Computed values

tetragonal CoW2Ta3 (No. 123) was studied in SevenNet-l3i5 (machine-learned potential), where its shear modulus (Hill average) equals 53.00 GPa, its Young's modulus (Hill average) equals 148.4 GPa, its elastic constant C11 equals 299.4 GPa, its elastic constant C12 equals 222.0 GPa, its elastic constant C13 equals 219.3 GPa and its elastic constant C33 equals 304.7 GPa.
Within PET-MAD-S 1.6 (machine-learned potential), monoclinic YRb2SbTe4 (No. 10) is found to have a formation energy of -1.16 eV/atom.
orthorhombic Hg3S2Se (No. 36) was studied in PBEsol, where its volume equals 26.5 Å³/atom.
Within r2SCAN, TaIrSi (F-43m) (-4.5% uniaxial strain along [111]) is found to have a lattice constant a of 5.887 Å, a density of 13.09 g/cm³, a mean distance to the nearest neighbour of 2.487 Å, a shortest distance from Ta to its first shell of neighbours of 2.504 Å, a longest distance from Ta to its first shell of neighbours of 2.565 Å and a mean transverse strain of 1.331 %.
NbPd2 (Immm) (-3% biaxial strain in the (100) plane) was studied in HSE06, where its density of states within about 0.2 eV of the Fermi level equals 0.475 states/eV per atom, its mean Fermi velocity equals 5.999 10⁵ m/s, its energy relative to the unstrained cell equals 28.16 meV/atom and its mean in-plane stress, positive in tension equals -9.231 GPa.
Within r2SCAN, tetragonal ZnCuAgSiTe4 (No. 82) (remark: without LO-TO splitting) is found to have a highest zone-center phonon frequency of 340 cm-1.
Within HSE06, monoclinic Cd2MgAsClI2 (No. 6) is found to have a calculated band gap of 1.84 eV.
Within r2SCAN, rhombohedral AuRb2H (No. 166) is found to have a formation energy of -0.24 eV/atom.
Within r2SCAN, tetragonal PdPtFe2 (No. 123) is found to have a volume of 13.8 Å³/atom.
monoclinic Rb2K2CsF5 (No. 12) was studied in PBEsol+D3(BJ), where its volume equals 20.2 Å³/atom.
Within LDA, hexagonal SnNbTiC (No. 186) (at the lattice parameters of TiNbGaC) is found to have a calculated band gap of 0.00 eV.
Within PET-OMAD-S (machine-learned potential), tetragonal Al2CO (No. 115) ((001)-plane biaxial strain: +2%) is found to have an energy relative to the unstrained cell of 3.806 meV/atom and a mean in-plane stress, positive in tension of 3.213 GPa.
Within AM05, tetragonal Au8MnTiSc2 (No. 139) (remark: doubtful: it includes the strain energy of another functional's geometry) is found to have a formation energy of -0.52 eV/atom.
Within HISS, InGa3P3Sb (R3m) (on the lattice of InAl3P3Sb) is found to have a calculated smallest direct gap of 0.685 eV.
Within PBEsol, tetragonal In3La (No. 139) is found to have a volume of 26.6 Å³/atom.
Within SevenNet-0 (machine-learned potential), rhombohedral SnBaF6 (No. 166) (uniaxial strain ∥ [11-20]: -1%) is found to have an energy relative to the unstrained cell of 0.247 meV/atom and a uniaxial stress, positive in tension of -0.502 GPa.
orthorhombic CdSr2Si (No. 38) was studied in PET-OMAD-S (machine-learned potential), where its shear modulus (Hill average) equals 19.51 GPa, its Young's modulus (Hill average) equals 48.71 GPa, its Poisson's ratio (Hill average) equals 0.248, its longitudinal speed of sound in a polycrystal equals 3.679 km/s, its transverse speed of sound in a polycrystal equals 2.129 km/s and its elastic Debye temperature equals 225.3 K.
Within PET-MAD-S 1.6 (machine-learned potential), tetragonal Nb2CuSb3 (No. 115) (uniaxial strain ∥ [001]: +0.75%) is found to have an energy relative to the unstrained cell of 0.546 meV/atom and a uniaxial stress, positive in tension of 1.138 GPa.
Ta2VC2Si (I4mm) was studied in MACE-MPA-0 (machine-learned potential), where its volume equals 13.0 Å³/atom.
trigonal SnCdMgS3 (No. 156) ((11-20)-plane biaxial strain: +0.5%) was studied in PBEsol, where its energy relative to the unstrained cell equals 0.389 meV/atom and its mean in-plane stress, positive in tension equals 0.608 GPa.
tetragonal CoTi4Si (No. 97) was studied in PBEsol, where its elastic constant C33 equals 196.4 GPa, its elastic constant C44 equals 52.56 GPa, its Drude plasma energy (mean over directions) equals 2.533 eV, its Drude plasma energy (in the basal plane) equals 1.672 eV, its Drude plasma energy (along c) equals 3.696 eV and its resistivity times mean free path, ρλ (mean over directions) equals 15.92 10⁻¹⁶ Ω m².
tetragonal CrVMoNbC2 (No. 99) was studied in HSEsol, where its calculated band gap equals 0.00 eV.
cubic AuZr3 (No. 223) (at the lattice parameters of Ti3Au) was studied in PBEsol, where its phonon-limited resistivity at 300 K equals 25.6 μΩ cm.
rhombohedral AlPrO3 was studied in PBEsol+U (remark: doubtful: the run may have ended in a false, metastable or unconverged electronic or spin state), where its volume equals 10.6 Å³/atom. When it is measured, the volume is 10.78 Å³/atom (diffraction).
Within r2SCAN, monoclinic Zn2Mg2Sr2Si3Ge (No. 5) is found to have a density of states within about 0.2 eV of the Fermi level of 0.193 states/eV per atom.
Nb2AlC (R3m) was studied in HSE12, where its density of states within about 0.2 eV of the Fermi level equals 0.300 states/eV per atom and its mean Fermi velocity equals 6.376 10⁵ m/s.
Within r2SCAN, cubic InAu2Y (No. 225) (at the lattice parameters of ZrAu2In) is found to have a density of states within about 0.2 eV of the Fermi level of 0.370 states/eV per atom, a Drude plasma energy (mean over directions) of 6.509 eV and a resistivity times mean free path, ρλ (mean over directions) of 11.39 10⁻¹⁶ Ω m².
Within BLYP, ZnO (under +4.5% shear between [1-100] and [11-20]) (remark: without LO-TO splitting) is found to have a highest zone-center phonon frequency of 514 cm-1. In the lab, ZnO (P63mc) shows a highest zone-centre phonon of 552 cm⁻¹ (the silent B1 mode, at 10 K, by inelastic neutron scattering, on a single crystal).
Within vdW-DF-C09, Y4Sb3As (Pm-3m) is found to have an energy of mixing from YSb and YAs in the Fm-3m structure of 39.84 meV/atom.
Within PET-OMAD-S (machine-learned potential), cubic ZnAu4La (No. 216) is found to have a bulk modulus of 110 GPa.
trigonal SrCd2O3 (No. 164) was studied in HSE12, where its calculated smallest direct gap equals 2.641 eV.
Within r2SCAN, monoclinic ZrTiHf2N4 (No. 10) is found to have an electron-phonon coupling constant λ of 0.901 and an electrons' mean free path at 300 K of 3.357 nm.